First-principles data

Q: What does rev-vdW-DF2 give for ordered W₀.₅Mo₀.₅Te₂ (No. 164) (+2% biaxial strain in the (0001) plane, other dimensions held)?
A: The mean distance to the nearest neighbour is 2.748 Å, the shortest distance from W to its first shell of neighbours is 2.750 Å and the longest distance from W to its first shell of neighbours is 2.750 Å.

Task: estimate the revPBE result for the barium rhodium phosphide BaRh₂P₂ (No. 139).
Answer: volume 20.5 Å³ per atom

Task: estimate the MACE-MPA-0 (machine-learned potential) result for the hafnium niobium carbide HfNbC₂ (No. 166).
Answer: energy of formation -0.82 eV per atom

Task: estimate the PBEsol result for HgMgSeTe (No. 160).
Answer: bulk modulus 42 GPa

Q: What does PBE+D3(BJ) give for Sb₂SSeI₂ (No. 31) (+1.2% uniaxial strain along [010])?
A: The volume is 30.0 Å³ per atom.

Q: What does LDA give for TaSiC₂ (No. 6) (-2% biaxial strain in the (001) plane)?
A: The lattice constant a is 5.542 Å, the lattice constant b is 3.119 Å, the lattice constant c is 13.36 Å, the density is 8.382 g/cm³, the mean distance to the nearest neighbour is 1.910 Å and the shortest distance from Si to its first shell of neighbours is 1.839 Å.

Task: estimate the MACE-MPA-0+D3(BJ) (machine-learned potential) result for BiSbTe₃ (No. 8).
Answer: volume 32.7 Å³ per atom

Task: estimate the PBE result for the titanium niobium chromium nitride Ti₂Nb₃CrN₆ (No. 8).
Answer: net moment 0.15 μB per atom

Q: What does PBEsol give for the copper iron selenide CuFeSe₂ (No. 111)?
A: The lattice constant a is 5.346 Å, the lattice constant c is 5.326 Å, the density is 6.051 g/cm³, the mean distance to the nearest neighbour is 2.367 Å, the shortest distance from Cu to its first shell of neighbours is 2.401 Å and the longest distance from Cu to its first shell of neighbours is 2.673 Å.
Experiment gives CuFeSe2 (eskebornite, Pm-3m) a density of 5.35 g/cm³ (directly measured).

Task: estimate the PBEsol result for CoAg intermetallic (No. 187) (-1.2% uniaxial strain along [1-100]).
Answer: mean transverse strain 0.431 %

Q: What does MACE-MPA-0 (machine-learned potential) give for ZrGeO4 (P-4m2) (remark: without LO-TO splitting)?
A: The top optical phonon is 670 cm⁻¹.
As measured, ZrGeO4 (I41/a) has a highest zone-centre phonon of 802 cm⁻¹ (powder, Raman spectroscopy).

Q: What does r2SCANh give for 3C-SiC (No. 216)?
A: The calculated smallest direct gap is 5.751 eV.
In experiments on SiC (F-43m), the smallest direct gap is 6.0 eV (cubic, 300 K).

Q: What does PBE+D3(BJ) give for ordered Al₀.₅Ga₀.₅N (No. 123) (+0.5% uniaxial strain along [110])?
A: The volume is 8.9 Å³ per atom.

Task: estimate the MACE-MPA-0 (machine-learned potential) result for BiSbO₄ (No. 115) (at 4 GPa).
Answer: volume 12.6 Å³ per atom
Experimentally, BiSbO4 (C2/c) at ambient pressure has a volume of 12.86 Å³/atom (293 K, diffraction).

Task: estimate the SevenNet-0 (machine-learned potential) result for ordered Ga₀.₃₇₅Al₀.₆₂₅N (No. 156) (P3m1 order with 12% unlike pairs).
Answer: energy relative to the P3m1 order with 25% unlike pairs 2.385 meV/atom

Task: estimate the r2SCAN result for In₂CuSn₃ intermetallic (No. 194).
Answer: volume 25.4 Å³ per atom

Q: What does PBEsol give for the lead iron niobium oxide Pb₂FeNbO₆ (No. 225) (at 5 GPa)?
A: The volume is 12.2 Å³ per atom.

Q: What does r2SCAN+rVV10 give for a sheet of In2SeS (remark: doubtful)?
A: The ionization potential is 6.54 eV.

Task: estimate the CHGNet 0.3.0+D3(BJ) (machine-learned potential) result for α-quartz SiO₂ (No. 154) (+1% uniaxial strain along [1-100]).
Answer: volume 12.8 Å³ per atom
As measured, unstrained SiO2 (P3121) has a volume of 12.62 Å³/atom (diffraction).

Q: What does PBEsol give for the zirconium vanadium titanium silicide ZrVTi₂Si₄ (No. 47)?
A: The density of states within about 0.2 eV of the Fermi level is 0.651 states/eV per atom.

Q: What does PBE+SOC give for a two-dimensional structure of magnesium tin sulfide MgSnS₂ (remark: doubtful)?
A: The electron affinity is 4.64 eV.

Q: What does PBEsol give for the barium germanide BaGe (No. 63) (on the lattice of BaPb)?
A: The density of states within about 0.2 eV of the Fermi level is 0.332 states/eV per atom.

Q: What does PBE give for ordered PdGe₀.₅Si₀.₅ (No. 31) (+1.5% biaxial strain in the (001) plane)?
A: The calculated band gap is 0.00 eV.

Task: estimate the rev-vdW-DF2 result for ZrMoSeSTe2 (P3m1).
Answer: volume 24.0 Å³ per atom